compound; space group; system; theory; result; expt.
CuSc; Pnma, #62; -; r²SCAN; V/N 18 Å3/atom; CuSc (Pm-3m): volume 17.26 Å³/atom (diffraction)
alpha-Al8Cr5; -; -; r²SCAN; "mass density 4.08 g/cm3; energy relative to the most stable decomposition products 164 meV atom⁻¹; energy of cohesion 3.60 eV atom⁻¹; electronic DOS g(EF) 0.28 per eV per atom"; density 4.22 g/cm³ (γ, quenched from 1215 C, measured density)
ordered Mg0.5Cd0.5Te0.75Se0.25(001) surface; P-4m2, #115; -; r2SCAN+rVV10; surface energy σ 0.5 J/m²; -
AgP3Si2(010) surface; Cc, #9; against: water; HSE06, as a correction to r2SCAN+rVV10; "ionization energy (HSE06) 5.19 eV; HSE06 electron affinity 4.31 eV"; -